Calculated properties

r2SCAN+U gives Ra2MnCl6 [P-3m1] a net magnetic moment of 0.0 μB/atom. DFT-r2SCAN gives CaSnB2O6 [No. 148] a density of 4.17 g/cm³, an energy above competing phases of -16 meV/atom and a cohesive energy of 6.11 eV/atom. Experimentally, it has a density of 4.2 g/cm³ (nordenskiöldine). DFT-r2SCAN gives Be3Co8Ti5 [No. 221] a net magnetic moment of 0.1 μB/atom. r2SCAN+D4 predicts that Mo2Te3S [No. 8] has a net magnetic moment of 0.0 μB/atom. r2SCAN+rVV10 gives Co(OH)2 [P212121] a largest atomic moment of 2.39 μB, a magnetisation of 0.00 T and a lead of parallel spins over the best other order of -42 meV per magnetic atom. r2SCAN+rVV10 predicts that HgTl2Br4 [No. 55] has a volume of 33 Å³/atom. DFT-PBE predicts that Sc3GaN [Pm-3m] has a density of 4.30 g/cm³, an energy above competing phases of -104 meV/atom, a cohesive energy of 5.21 eV/atom and a states at Fermi level of 0.45 per eV per atom. DFT-r2SCAN predicts that IrCa4O6 [No. 167] has a density of 5.32 g/cm³, an energy above competing phases of 30 meV/atom, a cohesive energy of 5.55 eV/atom and a states at Fermi level of 0.07 per eV per atom. DFT-r2SCAN gives MnZnCuO4 [No. 74] a largest atomic moment of 2.53 μB, a magnetisation of 0.33 T and a lead of parallel spins over the best other order of -64.9 meV per magnetic atom. DFT-r2SCAN predicts that Mo2Cr2N5 [No. 139] has a formation energy of -0.6 eV/atom. DFT-PBE gives urea phase I (carbamide) a formation energy of -0.5 eV/atom. When CH4ON2 (P-421m) is measured, the formation enthalpy is -333.4 kJ/mol (298.15 K, oxygen-bomb combustion calorimetry). DFT-r2SCAN gives Li2BeC [Cmcm] a formation energy of 0.0 eV/atom. DFT-HSE06 gives Hf3Lu2Ba3O12 [No. 11] (no spin) a calculated band gap of 5.2 eV. DFT-r2SCAN predicts that Ta2Mn3Fe [P63/mmc] has a density of 11.87 g/cm³, an energy above competing phases of 13 meV/atom, a cohesive energy of 5.13 eV/atom and a states at Fermi level of 0.72 per eV per atom. DFT-PBE gives Pb3IF5 [No. 8] a density of 6.97 g/cm³, an energy above competing phases of 34 meV/atom and a cohesive energy of 3.82 eV/atom. r2SCAN+U predicts that NaPdTiCl7 [P-1] (no spin) has a density of 2.35 g/cm³. DFT-r2SCAN gives Al2RhLa [No. 63] a volume of 21 Å³/atom. DFT-r2SCAN gives SnAg2BaSe4 [No. 13] a net magnetic moment of 0.0 μB/atom. r2SCAN with spin-orbit coupling gives thallium tantalum selenide [No. 217] a spin splitting at the valence edge in r2SCAN of 23 meV, a Rashba coefficient of the valence edge in r2SCAN of 0.50 eV Å, a share of the valence edge's spins on one axis in r2SCAN of 100 %, an overall share of the valence edge's spins on one axis in r2SCAN of 33 % and a spin splitting at the conduction edge in r2SCAN of 0.000 meV. r2SCAN+rVV10 gives BaCaCl4 [C2/c] a density of 2.97 g/cm³, an energy above competing phases of 28 meV/atom and a cohesive energy of 4.51 eV/atom. DFT-PBE gives trinickel tetrasulfide [No. 227] a formation energy of -0.4 eV/atom. Measurements on Ni3S4 (Fd-3m) find a formation enthalpy of -301.11 kJ/mol (298 K). DFT-r2SCAN gives tantalum monocarbide [No. 194] a volume of 12 Å³/atom. In the lab, TaC (Fm-3m) shows a volume of 11.04 Å³/atom (diffraction). DFT-PBE predicts that Na3BS3 [C2/c] has a shear modulus of 12 GPa and a Young's modulus of 30 GPa. r2SCAN+U gives CoHgF5 [No. 15] a volume of 14 Å³/atom. rev-vdW-DF2 predicts that silver tetrafluoroaurate [No. 127] has a volume of 15 Å³/atom. In the lab, AgAuF4 (I4/mcm) shows a volume of 15.12 Å³/atom (diffraction). DFT-r2SCAN predicts that LaPO4 [Cmcm] has a formation energy of -3.3 eV/atom. Experiment gives LaPO4 (P21/c) a formation enthalpy of -1994 kJ/mol (powder, 298 K, oxide melt solution calorimetry). DFT-r2SCAN gives Zn4PtNi3 [No. 139] a shear modulus of 67.3 GPa and a Young's modulus of 179 GPa. DFT-HSE06 gives WGdSrKO6 [No. 216] a calculated band gap of 3.9 eV. DD-RSH-CAM with spin-orbit coupling gives CaZnC2O6 [No. 155] a calculated band gap of 8.7 eV. DFT-HSE06 predicts that sodium tin trifluoride [No. 148] has a calculated least direct gap of 5.01 eV. DFT-r2SCAN predicts that Lu3SbN [No. 141] has a net magnetic moment of 0.0 μB/atom. r2SCANh gives BaSr2Hf2O7 [I4/mmm] a net magnetic moment of 0.0 μB/atom.